Simulation summary

## tetragonal YZnZr₂ [P4mm], neutral missing zirconium atom (next to 1 Y, 4 Zn and 8 Zr), pure-element reservoirs, 32-atom supercell
LDA results
remark: doubtful: it includes the strain energy of another functional's geometry
formation energy: 2.16 eV

## trigonal Al₃As₄Ga [P3m1], neutral missing arsenic atom (site 4 of 8), pure-element reservoirs, 64-atom supercell
LDA results
remark: doubtful: it includes the strain energy of another functional's geometry
formation energy: 3.79 eV

## In4AlAs3Sb2 [P1], Pb substituting for In (site 2 of 4), 1 in 12
MACE-MPA-0+D3(BJ) (machine-learned potential) results
substitutional energy: 0.77 eV

## CrCu₂S₄, gold substituting for copper in a sheet, 1 out of 8
HSE06 results
CBM depth below vacuum: 4.72 eV

## rhombohedral Al₂Ga₄PSb₅ [R3]
HSE06 results
calculated energy band gap: 0.64 eV

## tetragonal GaPd₆Zr [P4/mmm], silver substituting for palladium (next to 2 Ga, 8 Pd and 2 Zr), 1 out of 24
HSE06 results
remark: doubtful: it includes the strain energy of another functional's geometry
substitutional energy: 0.77 eV

## cubic Co₅Nb [F4̄3m]
LDA results
D(E) averaged from about 0.4 eV below to about 0.4 eV above EF: 1.469 states/eV per atom
spin polarisation near the Fermi level: -55.72 %
maximum spin magnetic moment on a single atom: 1.483 Bohr magnetons

## AuMg₃Pd₂Sc₃, (10-10) film, ~12 Å thick, indexed on the ordered crystal's axes
HSE06 results
workfunction: 3.53 eV

## Mg2Cr3GaS8 [R-3m], neutral Cr-on-Mg antisite, 28-atom cell
SOGGA results
remark: not the ground state
net μ_spin per cell: 21.97 Bohr magnetons
maximum spin magnetic moment on a single atom: 3.403 Bohr magnetons

## monoclinic Cu₁₁Ga₃ [Pm], silicon substituting for gallium (site 1 of 2), 1 out of 6
PET-MAD-S 1.6 (machine-learned potential) results
substitutional energy: 0.10 eV

## (0 0 1) orthorhombic FeLaSi₂ surface [Cmcm], d_slab = 10.0 Å
r2SCAN results
D(E) averaged from about 0.2 eV below to about 0.2 eV above EF: 0.549 states/eV per atom
spin polarisation near the Fermi level: -21.67 %
maximum spin magnetic moment on a single atom: 2.310 Bohr magnetons

## tetragonal CoHfSi₂Zr [I4̄m2]
PBEsol results
remark: without LO-TO splitting
highest Γ-point phonon frequency: 512 cm-1

## monoclinic Fe₁₀PbSn [C2/m]
MACE-MPA-0 (machine-learned potential) results
polycrystalline transverse sound velocity: 2.642 km s⁻¹
θD from elastic constants: 370.6 K

## Fr2Se3 [Cmc21]
PET-MAD-S 1.6 (machine-learned potential) results
lowest zone-centre optic mode frequency (negative when imaginary): 13.64 cm-1

## Y5N [R-3m], P substituting for N, 1 in 4
MACE-MPA-0 (machine-learned potential) results
substitutional energy: 1.13 eV

## cubic potassium metatantalate [Pm3̄m]
SevenNet-l3i5 (machine-learned potential) results
average volume per atom: 13.1 A^3/atom
experimental value: volume 12.69 Å³/atom (298 K, diffraction)

## tetragonal Br₇Mn₂Rb₃ [I4/mmm]
LDA results
remark: not the ground state
heat of formation: -1.57 eV atom⁻¹

## (1 0 1) tetragonal Fe₂MnNi₃ surface [P4/nmm], d_slab = 9.9 Å
HSE06 results
calculated energy band gap: 0.00 eV

## Pb2CdSTe2 [P-3m1], (10-10) surface, 11.3 Å film
HSE06 results
CBM depth below vacuum: 4.08 eV

## orthorhombic C₄NbW₃ [Fmm2]
PET-OMat-S (machine-learned potential) results
average volume per atom: 10.8 A^3/atom

## orthorhombic GeHf₂O₈Si [Cmmm], neutral interstitial hydrogen atom, pure-element reservoirs, 24-atom supercell
HSE06 results
remark: doubtful: it includes the strain energy of another functional's geometry
formation energy: 1.04 eV

## triclinic Al₂In₄P₅Sb [P1], neutral aluminum-on-indium antisite (site 4 of 4), 48 atoms/cell
HSE06 results
calculated maximum bandgap in the neighbourhood of the Fermi energy: 1.313 eV
calculated E_gap (HOMO-LUMO): 1.313 eV

## hexagonal Lu₃Ni₂Pb₃Pd [P6̄2m]
SevenNet-l3i5 (machine-learned potential) results
average volume per atom: 21.1 A^3/atom

## monoclinic HfSi₆TiV₈ [C2], neutral hafnium-on-vanadium antisite, pure-element reservoirs, 32-atom supercell
HSE06 results
remark: doubtful: it includes the strain energy of another functional's geometry
formation energy: 0.21 eV

## monoclinic Co₃P₂Rh₂Sr [Cm]
r2SCAN results
D(E) averaged from about 0.4 eV below to about 0.4 eV above EF: 0.875 states/eV per atom
Voigt–Reuss–Hill shear modulus: 75.57 GPa
aggregate Young's modulus Y (VRH): 193.8 GPa
ΔH_mix relative to SrRh₅P₂ (Immm) and SrCo₅P₂ (Immm): 9.884 meV/atom
ν_VRH: 0.282
longitudinal sound speed in the polycrystalline material: 5.676 km s⁻¹

## (1 0 0) orthorhombic perovskite O₃RhSm surface, d_slab = 5.7 Å
HSE06 results
remark: doubtful: it includes the strain energy of another functional's geometry
specific surface energy: 1.56 J/m^2

## Ca3Mg4La [P4/mmm], (110) surface, 13.8 Å film
PBEsol results
calculated energy band gap: 0.00 eV

## orthorhombic Ga₂N₃Sc [Cmc2₁]
HSE06 results
calculated maximum bandgap in the neighbourhood of the Fermi energy: 3.643 eV
calculated E_gap (HOMO-LUMO): 3.643 eV

## scheelite-type calcium molybdenum oxide, lutetium substituting for molybdenum, 12.5% Lu doping
HSE06 results
lattice constant a: 5.292 Å
c-axis lattice parameter: 11.46 Å
mean distance between the dopant and its 4 nearest neighbours: 2.096 Å
ΔV/V (per-atom volumes): 1.936 %

## SbSe₂, bismuth substituting for selenium (3-fold site) in a sheet, 1 out of 48
r2SCAN results
remark: doubtful
CBM depth below vacuum: 4.83 eV

## tetragonal In₃Mn₂ [P4/m]
r2SCAN results
remark: not the ground state
D(E) averaged from about 0.4 eV below to about 0.4 eV above EF: 0.510 states/eV per atom
spin polarisation near the Fermi level: -28.75 %
maximum spin magnetic moment on a single atom: 4.204 Bohr magnetons

## monoclinic In₂PSb [Pm], lead substituting for indium (site 4 of 6), 1 out of 12
r2SCAN results
substitutional energy: 1.23 eV